Calculated properties

We ran r2SCAN on TlPbBr3 [R-3c] and found that its conduction-band effective mass is 0.66 m_e.
When K2MnBr4 [I4/mmm] is calculated with PBEsol (remark: not the ground state; doubtful), the conduction-band effective mass is 1.05 m_e.
We ran HISS+SOC on Cd₃MgS₂Te₂ [R3m, no. 160] and found that its conduction-band effective mass is 0.17 m_e.
We ran SOGGA on C₄H₅N₃O₂ [P1, no. 1] (under uniaxial strain of +1% in the [010] direction) (remark: doubtful) and found that its conduction-band effective mass is 2.96 m_e.
We ran HSE06 on Ag₂CdSiS₂Se₂ [C2, no. 5] (under uniaxial strain of +1.6% in the [010] direction) and found that its conduction-band effective mass is 0.18 m_e.
We ran vdW-DF3-opt1 on CI2Se4 [Pna21] (at 6 GPa) and found that its conduction-band effective mass is 0.32 m_e.
We ran HSE06 on Ga₂BPAs₂ [Imm2, no. 44] (+1% biaxial strain parallel to (001)) and found that its conduction-band effective mass is 0.30 m_e.
When AgLuTe₂ [R3̄m, no. 166] is calculated with TASK, the conduction-band effective mass is 0.32 m_e.
When beta-quartz-type AlPO₄ ((0001) plane strained biaxially by +2%, remaining dimensions unchanged) is calculated with r2SCAN, the conduction-band effective mass is 0.54 m_e.
We ran PBEsol on CsS3Cl [R3m] (remark: doubtful) and found that its conduction-band effective mass is 4.76 m_e.
When KSbF₆ [Fm3̄m, no. 225] (under uniaxial strain of +1.5% in the [001] direction) is calculated with r2SCAN, the conduction-band effective mass is 1.08 m_e.
When LiLuPdGe [F-43m] is calculated with MS1, the conduction-band effective mass is 0.30 m_e.
When C₅N₄ [R3c, no. 161] (at p = 2 GPa) is calculated with PBEsol+D3(BJ), the conduction-band effective mass is 1.69 m_e.
When NiZrO3 [R-3] is calculated with r2SCAN (remark: doubtful), the conduction-band effective mass is 2.63 m_e.
When PbZrO₃ [R3̄c, no. 167] (under +4.5% shear between [11̄00] and [0001]) is calculated with WC, the conduction-band effective mass is 0.33 m_e.
When C6F8O4 [P-1] (+3% uniaxial strain along [100]) is calculated with PBEsol+D3(BJ) (remark: doubtful), the conduction-band effective mass is 6.51 m_e.
We ran r2SCAN+D4 on C₂N₂Se₃ [Pnma, no. 62] and found that its conduction-band effective mass is 0.72 m_e.
We ran sX-LDA on CO2 [P42/mnm] (at 2 GPa) and found that its conduction-band effective mass is 0.66 m_e.
We ran mTASK on cubic KTaO₃ and found that its conduction-band effective mass is 0.43 m_e. Experimentally, it has an electron mass of 0.8 m_e (perovskite, density-of-states, Seebeck coefficient).
When CuInSiTe₄ [I4̄, no. 82] is calculated with r2SCAN, the conduction-band effective mass is 0.25 m_e.
We ran LDA on C10H15N3O8 [P1] and found that its conduction-band effective mass is 4.25 m_e.
When HfSn₂Se₆ [C2/m, no. 12] is calculated with r2SCAN+rVV10, the conduction-band effective mass is 0.89 m_e.
When zinc-blende CdSe [F-43m] (+2.25% uniaxial strain along [111]) is calculated with GLLB-SC, the conduction-band effective mass is 0.09 m_e. In experiments on CdSe (F-43m), the electron mass is 0.119 m_e (film, doped, 10.5 nm, 4.2 K, cyclotron resonance).
When PbIn₂SnO₆ [R3̄, no. 148] (at p = 1.5 GPa) is calculated with HSE06, the conduction-band effective mass is 0.30 m_e.
When BaSrSTe [R3m, no. 160] is calculated with r2SCAN+rVV10, the conduction-band effective mass is 0.40 m_e.
When C₂H₆Br₅SeTa [Cmc2₁, no. 36] (+0.8% biaxial strain parallel to (100)) is calculated with mBEEF (remark: doubtful), the conduction-band effective mass is 4.33 m_e.
When As₂S₂Se [R3m, no. 160] is calculated with r2SCAN+D3(BJ), the conduction-band effective mass is 0.22 m_e.
When BaCa₂NP [P4/mmm, no. 123] is calculated with TASK, the conduction-band effective mass is 0.30 m_e.
When SnSe [I4/m, no. 87] is calculated with PBEsol, the conduction-band effective mass is 0.42 m_e.
We ran r2SCAN+D3(BJ) on C₃Cl₃BrN₂S₃ [P2₁/m, no. 11] and found that its conduction-band effective mass is 4.40 m_e.
When Ba₂La₂O₅ [P2₁/c, no. 14] (+0.75% biaxial strain parallel to (001)) is calculated with PBEsol (remark: doubtful), the conduction-band effective mass is 0.79 m_e.
When KLiTlP [R3m] is calculated with PBEsol+D3(BJ), the conduction-band effective mass is 0.32 m_e.